DFT results

ThRu₂Ga₂ in No. 139 was studied in DFT-PBEsol, where its mean atomic volume equals 17.8 Å3/atom.

Within SCAN, TiTaAl₆ in No. 65 is found to have a mean atomic volume of 15.5 Å3/atom.

Within PET-OMAD-S (machine-learned potential), GaInO3 in C2/m (at 2 GPa) is found to have a mean atomic volume of 11.4 Å3/atom. In experiments on GaInO3 (P63/mmc) at ambient pressure, the volume is 11.42 Å³/atom (diffraction).

Within PET-OMAD-S (machine-learned potential), HfTiSi₂C₄ in No. 156 (-3% (0001) biaxial strain) is found to have a mean atomic volume of 11.8 Å3/atom.

Ba₃WO₆ in No. 148 (+0.8% (0001) biaxial strain) was studied in CHGNet 0.3.0 (machine-learned potential), where its mean atomic volume equals 19.4 Å3/atom.

β-Ti was studied in vdW-DF-cx, where its mean atomic volume equals 16.7 Å3/atom. As measured, Ti (Im-3m) has a volume of 17.68 Å³/atom (298 K, diffraction).

Within PET-OMat-S (machine-learned potential), Ga₂AlBP₄ in No. 160 is found to have a mean atomic volume of 18.5 Å3/atom.

FeNi3AgAl3 in P4mm was studied in PET-OMat-S (machine-learned potential), where its mean atomic volume equals 12.5 Å3/atom.

BAlPBi in No. 160 (under 4 GPa pressure) was studied in DFT-PBEsol, where its mean atomic volume equals 18.0 Å3/atom.

Mg2CdPI2Cl in P4/mmm (+1% uniaxial strain along [001]) was studied in PET-OMAD-S (machine-learned potential), where its mean atomic volume equals 25.9 Å3/atom.

zinc-blende GaP in No. 216 was studied in DFT-PBE, where its mean atomic volume equals 20.9 Å3/atom. Experimentally, it has a volume of 20.24 Å³/atom (diffraction).

Within PET-MAD-S 1.6 (machine-learned potential), Ta₃Ti₂C₅ in No. 139 is found to have a mean atomic volume of 10.8 Å3/atom.